Simulation summary

PET-OMat-S (machine-learned potential) gives ordered Hg$_{0.25}$Zn$_{0.75}$S [P3m1] (sheared by +2.25% between the [1$\bar{1}$00] and [11$\bar{2}$0] axes) a strain energy of 0.850 meV/atom and a τ$_{shear}$ of 0.567 GPa. PBE gives Mg$_{2}$SSn$_{2}$Te$_{3}$ [Pmmm] (under biaxial strain of +3% in the (001) plane) a mean density of states in a window of roughly ±0.2 eV centred on E$_{F}$ of 0.093 states/eV per atom. r2SCAN gives cubic lithium bismuthide [Fm$\bar{3}$m] (remark: doubtful) a theoretical band gap of 0.82 eV. As measured, it has a band gap of 0.7 eV (thermal gap). TPSS gives cubic LAO ([111] axis strained uniaxially by -4.5%) a V/N of 10.6 Å^3/atom. Experiment gives unstrained LaAlO3 (Pm-3m) a volume of 11.11 Å³/atom (diffraction). PBEsol predicts that BST50 [R3m] (under biaxial strain of -2% in the (0001) plane) (remark: doubtful) has a minimum distance from Sr to its nearest neighbors of 2.725 Å and a longest center-to-vertex distance in the Sr coordination polyhedron of 2.857 Å. PBEsol predicts that MoV3O8 [C2/m] (+1.5% biaxial strain in the (001) plane) has a net magnetization of 0.35 μB/atom. LDA predicts that W3MoSe6Te2 [P3m1] (-0.75% biaxial strain in the (0001) plane) has an effective mass of electrons of 0.50 m0. HSE06@PBE predicts that yttrium cadmium selenide (Y$_{2}$CdSe$_{4}$) [Fd$\bar{3}$m] (constrained to the Y$_{2}$ZnSe$_{4}$ lattice) has a theoretical min. direct gap of 1.391 eV. PBE+D3 predicts that selenium [P3$_{1}$21] (sheared by +1.5% between the [11$\bar{2}$0] and [1$\bar{1}$00] axes) has a strain energy of 0.174 meV/atom and a τ$_{shear}$ of 0.145 GPa. PET-OMat-S (machine-learned potential) predicts that intermetallic LaMnZn$_{2}$ [P4/mmm] has a V/N of 19.8 Å^3/atom. PBEsol predicts that lanthanum boride (LaB$_{2}$) [P6/mmm] (under biaxial strain of +1.5% in the (11$\bar{2}$0) plane) has a mean density of states in a window of roughly ±0.2 eV centred on E$_{F}$ of 0.588 states/eV per atom, a Fermi velocity averaged over the Fermi surface of 5.238 10⁵ m/s and a mean in-plane stress σ$_{∥}$ (positive = tensile) of 2.336 GPa. PBE predicts that strontium iron iridium oxide (Sr$_{3}$FeIrO$_{6}$) [R$\bar{3}$c] has a theoretical band gap of 0.26 eV. MACE-MPA-0 (machine-learned potential) gives Ga4Al4N5P3 [Pm] (-2.25% uniaxial strain along [001]) a V/N of 14.1 Å^3/atom. SevenNet-0 (machine-learned potential) gives intermetallic Ti$_{2}$TaWCo$_{8}$ [R3m] (under biaxial strain of +1% in the (0001) plane) a strain energy of 2.253 meV/atom and a mean in-plane stress σ$_{∥}$ (positive = tensile) of 2.871 GPa. MACE-MPA-0 (machine-learned potential) gives CrCuSeTe [P3m1] (-1.6% uniaxial strain along [0001]) a V/N of 19.8 Å^3/atom. MACE-MPA-0 (machine-learned potential) gives ClLiO$_{3}$ [P2$_{1}$/m] a lowest zone-center optical phonon frequency (negative if imaginary) of 28.10 cm^-1. PBE+D3(BJ) gives WHfS2Se2 [P-6m2] a mean density of states in a window of roughly ±0.2 eV centred on E$_{F}$ of 0.183 states/eV per atom. PBE predicts that AlAs$_{2}$Ga$_{2}$N [P3m1] (under biaxial strain of -1.5% in the (0001) plane) has an a of 3.747 Å, a c of 9.371 Å, a density ρ of 4.812 g/cm3, a nearest-neighbor distance averaged over all atoms of 2.194 Å, a minimum distance from As to its nearest neighbors of 2.384 Å and a longest center-to-vertex distance in the As coordination polyhedron of 2.480 Å. PBE gives intermetallic ScFeRh [Imma] (under biaxial strain of -3% in the (001) plane) a mean density of states in a window of roughly ±0.2 eV centred on E$_{F}$ of 0.842 states/eV per atom, an electron spin polarization in an energy window around E$_{F}$ of 3.39 %, a highest spin magnetic moment among all atomic sites of 2.068 μB and a mean in-plane stress σ$_{∥}$ (positive = tensile) of -6.836 GPa. PBE gives ordered Mg$_{0.25}$Zn$_{0.75}$O [Cm] ([001] axis strained uniaxially by +2%) a strain energy of 1.767 meV/atom and a tension-positive uniaxial stress of 2.420 GPa. PBE+U gives barium manganese gallium oxide (BaMn$_{2}$Ga$_{2}$O$_{6}$) [I$\bar{4}$2m] an E$_{f}$ of -2.14 eV/atom. PBEsol0 gives ordered W$_{0.5}$Mo$_{0.5}$Se$_{2}$ [P$\bar{6}$m2] a theoretical band gap of 2.02 eV. Measurements on W0.5Mo0.5Se2 (monolayer, P63/mmc) find an optical gap of 1.57 eV (monolayer, 300 K, photoluminescence). PBEsol predicts that WMo6C7 [P-6m2] (at 6 GPa) has a change in cell volume of -1.540 %. PBE predicts that GeHfO4 [P-421m] has a harmonic mean of the directional hole effective masses of 1.886 m0. PBE predicts that Zn4Se3Te [Cm] has a harmonic mean of the directional hole effective masses of 0.258 m0. PBE gives indium gallium oxide (InGaO$_{3}$) [P6$_{3}$/mmc] a V/N of 12.0 Å^3/atom. In experiments on InGaO3 (P63/mmc), the volume is 11.42 Å³/atom (diffraction). PBEsol gives hafnium carbide (Hf$_{3}$C$_{2}$) [P6$_{3}$/mmc] an E$_{f}$ of -0.77 eV/atom. PBE gives intermetallic Sc$_{9}$W$_{4}$Co [P6$_{3}$/mmc] an E$_{f}$ of 0.05 eV/atom. GLLB-SC gives tin zirconium nitride (SnZr$_{5}$N$_{8}$) [R$\bar{3}$m] a theoretical band gap of 2.89 eV. PET-MAD-S 1.6 (machine-learned potential) predicts that As$_{3}$PPb$_{2}$Zn$_{2}$ [R3m] (remark: without LO-TO splitting) has a highest-frequency Γ mode without LO–TO splitting of 293 cm^-1. r2SCAN gives intermetallic W$_{3}$Ta$_{4}$ [R$\bar{3}$m] a mean density of states in a window of roughly ±0.2 eV centred on E$_{F}$ of 0.852 states/eV per atom. PBEsol predicts that AuInSn [Cm] (+3% biaxial strain in the (001) plane, other dimensions held) has a theoretical band gap of 0.00 eV.